Task: estimate the PET-OMAD-S (machine-learned potential) result for Sn3STe2 (P3m1) (P3m1 order with 17% unlike pairs).
Answer: formation energy -0.34 eV per atom

Task: estimate the DFT-PBEsol result for Sc2InGaS6 (Cm, No. 8) ((001) in-plane biaxial strain of +1%).
Answer: volume 21.3 Å³ per atom

Task: estimate the DFT-PBE result for MnTe (Cmcm, No. 63) (uniaxial strain ∥ [010]: +2.4%, transverse dimensions constant).
Answer: density of states within about 0.4 eV of the Fermi level 0.505 states/eV per atom and largest spin moment on one atom 4.226 μB
In experiments on unstrained MnTe (P63/mmc), the ordered moment is 4.62 μB (single crystal, for Mn, 2 K, single-crystal neutron diffraction).

Task: estimate the DFT-PBE result for NaCoF4 (Cmmm, No. 65) ((001) in-plane biaxial strain of -1.5%).
Answer: largest spin moment on one atom 3.195 μB

Q: What does PBEsol+D3(BJ) give for Li6NI3 (I4/m, No. 87)?
A: The formation energy is -1.24 eV per atom.

Q: What does rev-vdW-DF2 give for AlBN2 (Pmm2, No. 25) (P = 1.5 GPa) (remark: doubtful)?
A: The hole mass (harmonic mean over directions) is 1.085 m_e.

Task: estimate the DFT (LDA) result for PbSn (R-3m, No. 166) ((10-10) in-plane biaxial strain of +3%).
Answer: density of states within about 0.2 eV of the Fermi level 0.489 states/eV per atom, mean Fermi velocity 14.03 10⁵ m/s and mean in-plane stress, positive in tension 0.013 GPa

Task: estimate the MS2 result for LaFeCrO4 (R3m, No. 160) (lattice fixed to that of LuFeCrO4).
Answer: magnetic moment 0.71 μB per atom

Task: estimate the DFT-PBEsol result for Si3Ge5 (Pm, No. 6) ((010) in-plane biaxial strain of -1%).
Answer: lattice constant a 6.751 Å, lattice constant b 3.969 Å, lattice constant c 12.81 Å, density 4.329 g/cm³, mean distance to the nearest neighbour 2.386 Å and shortest distance from Si to its first shell of neighbours 2.341 Å

Task: estimate the DFT-PBEsol result for a freestanding sheet of InSbTe3 (lattice fixed to that of BiSbTe3) (remark: doubtful).
Answer: electron affinity 4.63 eV

Task: estimate the WC result for CdMg3S3Te (P3m1, No. 156) ((0001) in-plane biaxial strain of -1%).
Answer: theoretical smallest direct gap 0.805 eV

Q: What does vdW-DF-cx give for Pb2SSe (R-3m, No. 166)?
A: The shear modulus (Hill average) is 30.44 GPa, the Young's modulus (Hill average) is 76.97 GPa, the elastic constant C11 is 93.33 GPa, the elastic constant C12 is 27.30 GPa and the elastic constant C13 is 42.55 GPa.

Q: What does MACE-MPA-0 (machine-learned potential) give for Pb2ZrSnO6 (Amm2) (-2% biaxial strain in the (100) plane)?
A: The volume is 14.4 Å³ per atom.

Task: estimate the PET-OMat-S (machine-learned potential) result for Zr6FeTe2 (P-62m) (+3% biaxial strain in the (0001) plane, other dimensions held).
Answer: energy relative to the unstrained cell 27.28 meV/atom and mean in-plane stress, positive in tension 6.485 GPa

Task: estimate the DFT (LDA) result for RbAlO2 (Fd-3m, No. 227) ((110) in-plane biaxial strain of -1.5%).
Answer: electron effective mass 0.38 electron masses

Q: What does DFT-PBE give for Tl3SbTe3 (R3m, No. 160)?
A: The volume is 37.8 Å³ per atom.

Task: estimate the DFT-PBEsol result for NbSiC2 (P3m1, No. 156) (P3m1-ordered, unlike-pair fraction 38%).
Answer: volume 12.1 Å³ per atom

Task: estimate the DFT-r2SCAN result for Sr3NiO4F (I4/mcm, No. 140).
Answer: largest spin moment on one atom 1.870 μB

Q: What does AM05 give for skutterudite IrSb3 (uniaxial strain ε = -0.8% along [111])?
A: The volume is 24.8 Å³ per atom.
Measurements on unstrained IrSb3 (Im-3) find a volume of 24.76 Å³/atom (diffraction).

Task: estimate the PW91 result for B2 MnZn ((001) in-plane biaxial strain of +1.6%).
Answer: magnetic moment 0.00 μB per atom

Task: estimate the DFT-r2SCAN result for zinc-blende AlSb ((001) in-plane biaxial strain of +2%).
Answer: volume 30.2 Å³ per atom
In the lab, unstrained AlSb (F-43m) shows a volume of 28.86 Å³/atom (diffraction).

Task: estimate the PET-MAD-S 1.6 (machine-learned potential) result for Al4PAs3 (R3m, No. 160) ((0001) in-plane biaxial strain of +3%).
Answer: energy relative to the unstrained cell 19.57 meV/atom and mean in-plane stress, positive in tension 4.446 GPa

Q: What does MACE-MPA-0+D3(BJ) (machine-learned potential) give for ZnSO4 (F-43m, No. 216)?
A: The volume is 20.4 Å³ per atom.
In the lab, ZnSO4 (Pnma) shows a volume of 11.55 Å³/atom (diffraction).

Task: estimate the DFT-r2SCAN result for Zr4CN3 (Pm-3m).
Answer: Poisson's ratio (Hill average) 0.233, longitudinal speed of sound in a polycrystal 8.235 km/s, transverse speed of sound in a polycrystal 4.857 km/s and elastic Debye temperature 693.9 K

Q: What does PET-MAD-S 1.6 (machine-learned potential) give for In5PAs4 (I-4m2)?
A: The volume is 27.9 Å³ per atom.

Task: estimate the DFT-PBE result for ZrTi7Si8 (Amm2, No. 38) ((100) in-plane biaxial strain of -2.4%).
Answer: density of states within about 0.4 eV of the Fermi level 0.591 states/eV per atom

Q: What does MACE-MPA-0 (machine-learned potential) give for monoclinic AgSbS2 (C2/c, No. 15) (uniaxial strain ε = +1.5% along [001])?
A: The volume is 24.8 Å³ per atom.
As measured, unstrained AgSbS2 (C2/c) has a volume of 23.17 Å³/atom (diffraction).

Task: estimate the optB88-vdW result for Mg4GaSb (R-3m, No. 166).
Answer: density of states within about 0.2 eV of the Fermi level 0.178 states/eV per atom

Q: What does B3PW91 give for PbCdS2 (Cm) (at 1 GPa) (remark: doubtful: the run may have ended in a false, metastable or unconverged electronic or spin state)?
A: The theoretical band gap is 0.00 eV.

Task: estimate the WC result for a freestanding sheet of Ge2SbScSe5 (in-plane strain: +1%, biaxial) (remark: doubtful).
Answer: ionization energy 5.15 eV

Task: estimate the DFT-PBE result for W6RhPt (P4/mmm, No. 123).
Answer: density of states within about 0.2 eV of the Fermi level 0.869 states/eV per atom

Q: What does DFT-PBEsol give for monoclinic AlGaO3 (C2/m)?
A: The density is 4.758 g/cm³, the mean distance to the nearest neighbour is 1.808 Å, the lattice constant a is 12.11 Å, the lattice constant b is 3.000 Å, the lattice constant c is 5.718 Å and the β of the conventional cell is 103.5 °.